DFT results

compound & space group & functional & remark & result & measured \\
\hline
Hg3Rb3Cs & #176 & r²SCAN, for the best-conducting or the mean polarisation & - & lowest plasmon energy ħω_p (highest-conductivity or averaged polarization) 2.77 eV & - \\
V2Ta2PbO11 & #166 & DFT-r2SCAN & without LO-TO splitting & maximum zone-center phonon frequency (no LO-TO splitting) 1043 cm-1 & - \\
Mg2RuH6 & P-3 & DFT-r2SCAN & - & Raman efficiency of the most intense line between 1800 and 2800 cm⁻¹ 432.3 10⁻⁹ per cm and steradian & - \\
alpha-GeSe & Pnma & r²SCAN+D4 & - & ΔHf -0.22 eV/atom & formation enthalpy -50.3 kJ/mol (298.15 K, fluorine combustion calorimetry) \\
Cu3HoCl6 & #157 & DFT-r2SCAN & - & static relative permittivity 6.6 & - \\
MgO2 & #205 & DFT-HSE06 & - & theoretical minimum direct energy gap 6.51 eV & MgO2 (Pa-3): optical gap 4.41 eV (nanostructure, UV-Vis absorption) \\
RuTcSi2 & #225 & DFT-PBE & - & ρ 8.25 g/cm^3; energy relative to the most stable decomposition products 43 meV atom⁻¹; cohesive energy of the solid 6.23 eV/atom; DOS(EF) 0.56 per eV per atom & - \\
MgIBr & #156 & DFT-HSE06 & - & theoretical minimum direct energy gap 4.23 eV & - \\
PdAg2Cl6 & #162 & DFT-r2SCAN & - & mean atomic volume 22.0 Å³/atom & - \\
Cs2SbBr6 & Fm-3m & r²SCAN+rVV10 & - & ρ 4.60 g/cm^3; energy relative to the most stable decomposition products -32 meV atom⁻¹; cohesive energy of the solid 2.80 eV/atom; DOS(EF) 0.38 per eV per atom & - \\
Zn2SrSb2 & #164 & r²SCAN+rVV10 & - & magnetic moment per atom 0.00 μ_B/atom & - \\
AuCu2K3As2 & #12 & r²SCAN+rVV10 & - & theoretical Kane energy at the minimum direct band gap 1.32 eV & - \\